Computed values

At the transition-state theory on optB88-vdW//r²SCAN+rVV10 level, the reaction [C4H10O3P]* + Ru(tmm)(CO)3 → [C4H10O3P]Ru(tmm)(CO)2* + CO (Ru(tmm)(CO)3 = tricarbonyl(trimethylenemethane)ruthenium) at a full inhibitor layer of butylphosphonic acid (bound by BuPO3H2 + OH* → PC4H10O3* + H2O; 3.4 per nm²), less one molecule per cell, on amorphous SiO2 surface with an OH density of 4.1 nm⁻² (1.45 nm² supercell, gas pressure 10 Pa) (remark: not checked against measurements; one patch of a glass that a learned potential made; the slab has a lower form; with estimated vibrations) shows a Arrhenius activation energy of desorption of the gaseous product (250 °C) of 0.30 eV and a log10 of the rate constant of desorption of the gaseous product in s⁻¹ (250 °C) of 12.3.
According to PBE0-D3(BJ), the gas-phase reaction Zn(iPr-amd)(C2H5) → Zn(CH3CH(CH3)NC(CH3)NH)(C2H5) + CH3CHCH2 (iPr-amd: N,N'-diisopropylacetamidinate) (remark: not checked against measurements) has a reaction enthalpy at 298 K of 85.1 kJ/mol and a reaction entropy at 298 K and 1 bar of 188 J/(mol K).
According to HSE06-D3(BJ)//r²SCAN+rVV10, the reaction N-SiH3* + N → N-SiH2* + NH (hydrogen abstraction by a radical; following N-H* + SiH3(NiPr2) → N-SiH3* + HNiPr2; the grafted Si is bonded to one NH of the surface) on (0001) face of β-Si3N4 bearing 6.0 NH2 and 6.0 NH per 100 Å² (cell area 1.50 nm²) has a computed gap of the thin slab with its surface states (before the step) of 4.34 eV, a highest occupied level of the slab (before the step, relative to vacuum) of -5.14 eV, a lowest unoccupied level of the slab (before the step, relative to vacuum) of -0.81 eV, a computed gap of the thin slab with its surface states (at the transition state) of 2.70 eV, a computed gap of the thin slab with its surface states (after the step, with any gaseous product gone) of 2.68 eV and a highest occupied level of the slab (after the step, with any gaseous product gone, relative to vacuum) of -4.69 eV.
At the HSE06 on r²SCAN geometries level, an O atom (bonded to 1 In and 3 Zn; 2.63 Å from the defect) at an O vacancy (charge 0; the missing O was bonded to 1 In and 3 Zn; nearest metals Zn at 1.6 Å, In at 1.7 Å, Zn at 1.8 Å, Zn at 2.8 Å and Zn at 3.3 Å) in a-InGaZnO4 (remark: such values missed their lab check; a learned potential made the glass; includes a lasting rearrangement of the glass; the sign means little, as η is near 1) shows a quadrupole coupling C_Q of ¹⁷O of 1.62 MHz.
According to harmonic transition-state theory on optB88-vdW//rev-vdW-DF2, the reaction Cu(hfac)2* → Cu(hfac)* + hfac* on Al-terminated θ-CuAl2(001) precovered with 2.7 C2H5 per nm² (1.83 nm² cell, hfac: hexafluoroacetylacetonate) (remark: the same calculation in rev-vdW-DF2 missed its lab check on clean surfaces' barriers; the surface itself rearranges; DFT didn't follow the whole path; may be too fast, as any rise to the separated fragments isn't counted) has a log10 of the reaction probability per collision from the gas (300 °C, if the layer doesn't block it) of 0.0.
At the B2GP-PLYP-D3(BJ)//ωB97X-D3(BJ) level, the reaction W(PF3)2(g) + e⁻ → W(PF3)(g) + PF3⁻(g) (remark: not checked against measurements; a ground state's spin is unsure) shows a thermochemical threshold energy at 0 K of 2.38 eV.
At the optB88-vdW//r²SCAN+rVV10 level, (1-ethyl-1,4-cyclohexadiene)(ethylbenzene)ruthenium adsorbed on a full inhibitor layer of pyridine (bound by pyridine → pyridine*; 2.5 per nm²) on pristine Ru(0001) (surface cell area 1.57 nm²) (remark: not checked against measurements) shows a molecular adsorption energy (negative if bound) of -1.21 eV.
Experiment gives Pb2Li7 (P-3m1) a = 4.751, c = 8.589 Å (diffraction). According to r2SCAN meta-GGA, Pb2Li7 [P-3m1, no. 164] has a lattice constant a of 4.730 Å and a lattice constant c of 8.587 Å.
At the RPBE//rev-vdW-DF2 level, IrF3 on the (211) surface of iridium (remark: the same calculation in rev-vdW-DF2 missed its lab check on binding energies; some starts fell apart, so it may be short-lived) shows a harmonic free energy of adsorption at 10 Pa (200 °C) of -1.73 eV, a harmonic free energy of adsorption at 10 Pa (300 °C) of -1.44 eV and a harmonic free energy of adsorption at 10 Pa (400 °C) of -1.16 eV.
According to r²SCAN-D4//ωB97X-D3(BJ), the electron-induced loss of a singly charged oxygen cation from gas-phase NiOF leaving neutral NiF and 2 free electrons (remark: not checked against measurements; an electronic state is unsure) has a thermochemical threshold energy at 0 K of 18.31 eV.
According to r²SCAN+rVV10, the reaction [C8H20NSi]* + Hf(NMe2)4 → NMe2* + [C8H20NSi]Hf(NMe2)3* (Hf(NMe2)4 = tetrakis(dimethylamido)hafnium) at a full inhibitor layer of butyl(dimethylamino)dimethylsilane (bound by SiMe2(nBu)(NMe2) → SiC8H20N* + ½ H2; 2.0 per nm²), less one molecule per cell, on bare W(110) (1.48 nm² cell) (remark: not checked against measurements; an unconfirmed saddle) has a transition-state energy (relative to the separated reactants) of 1.17 eV and an activation barrier (from the adsorbed state) of 2.04 eV.
According to r²SCAN + harmonic transition-state theory, diffusion of interstitial H in Pd2Si [P-62m, no. 189] (∥ [001], direction of lowest diffusivity, no quantum tunneling) (remark: not checked against measurements) has a log10 of the diffusivity in m²/s (100 °C) of -12.8, a log10 of the diffusivity in m²/s (400 °C) of -10.2, a log10 of the diffusivity in m²/s (800 °C) of -9.0, an activation energy of diffusion (Arrhenius slope at 400 °C) of 0.43 eV and a log10 of the diffusion prefactor D0 in m²/s (400 °C) of -6.9.
According to ωB97M-V//ωB97X-D3(BJ), the gas-phase dissociation Sn(iPr)(NMe2)2 → Sn(iPr)(NMe2) + NMe2 (remark: not checked against measurements) has a bond dissociation energy at 0 K of 1.11 eV.
According to DD-r²SCAN, a P-on-O substitution (P(O)) in monoclinic HfO2 (on O bonded to 3 Hf at 2.08 Å on average, magnetization 1 μB per cell at charge +2 and 0 μB per cell at charge +1, not the lowest-energy form at charge +1) (remark: it has rearranged away from the named sites; one charge is never the lowest (negative U); such values missed their lab check) has a vertical emission energy if radiative (electron capture at charge +2) of 2.45 eV and a vertical photoionization energy (electron release from charge +1) of 4.46 eV.
According to r2SCAN meta-GGA, cleavage fracture on (10-10) planes in WC [P-6m2, no. 187] (WC-type) (remark: this method missed its lab check; leaves out plastic flow and lattice trapping) has a Griffith mode-I fracture toughness (lowest over the crack front's directions) of 2.21 MPa m^0.5 and a Griffith mode-I fracture toughness (highest over the crack front's directions) of 2.35 MPa m^0.5.
At the r²SCAN with HSE06 band edges + a polaron self-interaction correction level, interstitial C in rutile TiO2 [P42/mnm] (remark: a lower state may be missing) shows a zero phonon line (hole capture at charge +3) of 3.09 eV, a relaxation energy (hole capture at charge +3) of 0.77 eV, a mean phonon energy (hole capture at charge +3) of 87 meV, a lower bound on the Huang Rhys factor (hole capture at charge +3) of 8.8, a classical barrier to nonradiative capture (hole capture at charge +3) of 1.76 eV and an emission width at 300 K (hole capture at charge +3) of 0.63 eV.
At the DD-r²SCAN level, the Al–C complex (Al(Si)–C(i)) in Si (charge-state-specific ground-state geometry) shows a lowest principal value of the elastic dipole (positive if it expands the crystal) (charge -1, Fermi level at the valence band top) of -4.5 eV, a middle principal value of the elastic dipole (positive if it expands the crystal) (charge -1, Fermi level at the valence band top) of 7.7 eV and a highest principal value of the elastic dipole (positive if it expands the crystal) (charge -1, Fermi level at the valence band top) of 19.0 eV.
At the CCSD(T)//ωB97X-D3(BJ) level, the gas-phase dissociative ionization e⁻ + SiF3(NHMe) → SiF3⁺ + NHMe + 2 e⁻ (remark: not checked against measurements) shows a thermochemical threshold energy at 0 K of 13.93 eV.
At the r²SCAN with HSE06 band edges level, As on Zn's site in MgZnO2 [Pmc21] (an ordered alloy, in the growth that favours it most, with chemical potentials relative to the elements of 0 eV for As and -0.97 eV for Zn) (remark: the host itself is unstable; the chemical potentials are unsure; an unsure finite-size correction; not checked against measurements) shows a formation energy with Fermi level at valence band top (charge +3) of -4.26 eV and a formation energy with Fermi level at valence band top (charge +2) of -2.34 eV.
At the rev-vdW-DF2 level, AlCl(ads) on Co(0001) (supercell area of 0.85 nm²) shows a work function (8.2 per nm²) of 4.94 eV, a mean Bader charge per adsorbate (8.2 per nm²) of 0.88 e, a work function (9.4 per nm²) of 4.80 eV, a mean Bader charge per adsorbate (9.4 per nm²) of 0.95 e, a work function (10.6 per nm²) of 5.19 eV and a mean Bader charge per adsorbate (10.6 per nm²) of 0.93 e.
At the transition-state theory on PBE0-D3(BJ) level, the gas-phase reaction Sc(nPr)3 → ScH(nPr)2 + propene (remark: not checked against measurements; the saddle lies below the separated products) shows a log10 of the high-pressure rate constant in s⁻¹ (200 °C) of 4.8, a log10 of the high-pressure rate constant in s⁻¹ (300 °C) of 6.3 and a log10 of the high-pressure rate constant in s⁻¹ (400 °C) of 7.4.
According to ωB97M(2)//PBE0-D3(BJ), the gas-phase reaction Ir(acac)(chd) → Ir(acac) + chd (acac: acetylacetonato, chd: 1,3-cyclohexadiene) (remark: not checked against measurements) has a bond dissociation enthalpy at 298 K of 436.4 kJ/mol.
According to r²SCAN on r²SCAN+rVV10 geometries, a surface Rh atom (bonded to 9 Rh, and to Mo of the adsorbate; 0.1 Å above the adsorbate-free surface's top heavy atom) beside intact adsorbed MoF6 on bare Rh(111) surface (adsorbed at a surface density of 1.01 × 10¹⁴ per cm²) has a Bader charge of Rh (ground state) of -0.17 e and a Bader charge of Rh (with the core hole, counting its charge) of -0.26 e.
At the r²SCAN-D4/SMD//B3LYP-D4 with no outer waters and a literature proton hydration energy level, [Ni(H2O)6]²⁺(aq) ⇌ [Ni(OH)(H2O)5]⁺(aq) + H⁺(aq) (remark: the same calculation in ωB97M-V/SMD missed its lab check; the method's mean absolute error on like measurements is 4.0 log units) shows a pKa at 25 °C of 9.1.
According to r2SCAN meta-GGA, vacant O site near the boundary between non-crystalline HfO2 and non-crystalline Al2O3 (at a depth of 1.7 Å in amorphous HfO2 from interface 2, with 1 Al and 2 Hf nearest neighbors, E_F = E_VBM of a-HfO2, relative to molecular O2) (remark: one site in one model; includes a wider rearrangement of the stack; not converged with the cell's size; a lower structure may be missing; not checked against measurements) has a formation energy (charge +2) of -0.61 eV.
At the CCSD(T)//ωB97X-D3(BJ) level, gaseous SiF2ClBr (name: bromochlorodifluorosilane) shows a vertical ionization energy of 11.83 eV and an adiabatic ionization energy of 11.39 eV.
At the r2SCAN meta-GGA level, wz-GaN:Mg,Ti with 4.17% Mg and 4.17% Ti as percentages of all cation sites (σ = 0, single SQS configuration, Ga44Mg2Ti2N48) (remark: the same calculation in r2SCAN+rVV10 missed its lab check) shows an optical permittivity perpendicular to c of 5.47 and an optical permittivity along c of 5.65.
At the ωB97M-V//r²SCAN+rVV10 level, the etch reaction SrF2(s) + CH3OH(g) → SrF(OCH3)(g) + HF(g) of crystalline SrF2 [Fm-3m] (remark: only r2SCAN+rVV10 has a lab check's verdict) shows an overall reaction energy per atom removed of 5.34 eV.
According to r²SCAN-D4//ωB97X-D3(BJ), the gas-phase dissociation MoCl2(PMe3)2 → MoCl2(PMe3) + PMe3 (remark: not checked against measurements; a ground state's spin is unsure) has a bond dissociation energy at 0 K of 1.46 eV.
According to r²SCAN-D4/SMD//B3LYP-D4, the aqueous cleavage of the Hf-O bond of Hf(OH)3-OHf(OH)3 (a cluster model of HfO2) by F⁻ (no further explicit waters, etchant at 1 mol/L, an alternative to the lowest path found, a path on which the metal first binds the new group) (remark: this method missed its lab check; the metal has fewer neighbors than in many solids, so may react far more easily than its film; the metal may hold too few waters; with so few waters the separated reactants lie too high, so the etchant seems too reactive; ωB97M-V's barriers on metals are below measured ones; forms with a further bridge, which can be much lower, were left out) has a Gibbs energy barrier at 25 °C (largest rise from the reactants or any minimum reached first) of 104.1 kJ/mol.
According to LAK on r²SCAN geometries, In2O3 (Ia-3) with Sn on 1.56% of the In sites (4.8×10²⁰ cm⁻³) (periodic array of neutral dopants, site beside 6 O, at the undoped r2SCAN lattice, site symmetry -3, no spin-orbit coupling) (remark: the same calculation in HSE06 missed its lab check; another form is close in energy, and other methods may prefer it) has a rise of the absorption edge (undoped host with as many electrons in rigid bands) of 0.821 eV, an optical effective mass (undoped host with as many electrons in rigid bands) of 0.335 m_e and a unscreened plasma energy (undoped host with as many electrons in rigid bands) of 1.40 eV.
According to transition-state theory on RPBE//r²SCAN+rVV10, the reaction SiH3Cl(g) → SiH3* + Cl* (dissociative adsorption) at the two atoms of one dimer (bare Ge and bare Ge) on otherwise H-covered Si(001)-2×1 (2.36 nm² cell) (remark: r2SCAN+rVV10 missed its lab check on barriers) has a log10 of the rate of crossing the barrier in s⁻¹ (from the gas at 1 Torr, per free site, 400 °C) of -2.6, a log10 of the rate of crossing the barrier in s⁻¹ (from the gas at 1 Torr, per free site, 600 °C) of -1.5, a log10 of the rate of crossing the barrier in s⁻¹ (from the gas at 1 Torr, per free site, 800 °C) of -0.8 and a log10 of the rate of crossing the barrier in s⁻¹ (from the gas at 1 Torr, per free site, 1000 °C) of -0.2.